First-principles data

CdHg3SeTe3 (space group Pmm2, orthorhombic) / GGA-PBEsol / energy of formation: -0.21 eV per atom
NbHfScO6 (space group P-31c, trigonal) / r²SCAN / hole mass (harmonic mean over directions): 1.154 m_e
Cd3MnSe4 (space group P-42m, tetragonal) / MACE-MPA-0 (machine-learned potential) / shear modulus (Hill average): 12.94 GPa / Young's modulus (Hill average): 35.20 GPa / highest zone-centre vibration of the computed cell: 214.3 cm⁻¹ / Poisson's ratio (Hill average): 0.360 / longitudinal speed of sound in a polycrystal: 3.425 km/s / transverse speed of sound in a polycrystal: 1.601 km/s
In3Hg3AsP2Se3 (space group Cm, monoclinic) / GGA-PBEsol / shear modulus (Hill average): 21.45 GPa / Young's modulus (Hill average): 57.16 GPa / highest zone-centre vibration of the computed cell: 322.5 cm⁻¹ / energy of mixing from HgInAsSe and HgInPSe in the R3m structure: 0.148 meV/atom / Poisson's ratio (Hill average): 0.332 / longitudinal speed of sound in a polycrystal: 3.579 km/s
CuLaBaSe4 (space group I4mm, tetragonal) / r²SCAN+D4 / density of states within about 0.2 eV of the Fermi level: 0.258 states/eV per atom
InMg8 (space group I4/mmm, tetragonal) / PBEsol+D3(BJ) / density of states within about 0.2 eV of the Fermi level: 0.396 states/eV per atom
CaIrGaSi (space group R3m) / GGA-PBEsol / lowest optical phonon at the zone centre (negative if imaginary): 129.2 cm⁻¹ / resistivity from phonons at 300 K (in the basal plane): 17.93 μΩ cm / resistivity from phonons at 300 K (along c): 42.29 μΩ cm / electron-phonon coupling constant λ: 0.556 / electrons' mean free path at 300 K: 5.617 nm
Ag2CaSe2 (space group I4/mmm, tetragonal) / PET-OMat-S (machine-learned potential) (remark: without LO-TO splitting) / top optical phonon: 162 cm⁻¹
ZnAlAsSe (space group R3m) / r²SCAN-L / energy of formation: -0.70 eV per atom
Pd5Zr (space group Cmmm, orthorhombic) / GGA-PBEsol / volume: 15.3 Å³ per atom
NiRhIrZr (space group Pmmm, orthorhombic) / mBEEF / energy of formation: -0.67 eV per atom
Ga2MgSr (space group R3m, rhombohedral) / optB86b-vdW / density of states within about 0.2 eV of the Fermi level: 0.529 states/eV per atom / mean Fermi velocity: 4.440 10⁵ m/s
lead thiosilicate (space group Ama2, orthorhombic) / GGA-PBEsol / volume: 23.9 Å³ per atom [experimental value: Pb2SiS4 (P21/c): volume = 24.43 Å³/atom (diffraction)]
PtSnZr2Se8 (space group P3m1, trigonal) / HSE06+D3(BJ) / volume: 23.0 Å³ per atom
Zn2Pd2Ca (space group I4/mmm, tetragonal) / HSE / density of states within about 0.2 eV of the Fermi level: 0.296 states/eV per atom
AlCu2Ni (space group F-43m, cubic) / GGA-PBEsol / elastic constant C44: 125.2 GPa / Poisson's ratio (Hill average): 0.387